Computed values

We ran HSEsol on the (010) face of Ag₂GeS₃ (Cc) (12.1 Å thick) and found that its calculated band gap Eg is 1.99 eV. Experiment gives Ag2GeS3 (Cmc21) an optical gap of 2.04 eV (extrapolated as for an indirect gap, at an unstated temperature, by diffuse reflectance, on a polycrystalline sample). We ran HISS on the (010) surface of BiTaO4 (Cm) (7.9 Å film) and found that its calculated band gap Eg is 4.88 eV. In experiments on bulk BiTaO4 (P-1), the band gap is 2.77 eV (powder, UV-visible diffuse reflectance).